Calculated properties

Formula	Symmetry	System	Theory	Remark	Result	experimental value
tetragonal lead titanium oxide	-	-	GW (G0W0@PBE)	-	calculated direct band gap 3.946 eV	-
NbMo	Pm-3m	on the lattice of TaNb	rSCAN	-	density of states within about 0.2 eV of the Fermi energy 0.646 states/eV per atom; Fermi velocity averaged over the Fermi surface 7.592 10⁵ m/s	-
L12 Ni₃Ga	-	-	DFT (r2SCAN)	doubtful: it includes the strain energy of another functional's geometry	formation enthalpy -0.29 eV per atom	-
alpha-cobalt metal	-	-	DFT (PBE)	-	volume per atom 10.8 Å^3/atom	volume = 11.07 Å³/atom (diffraction)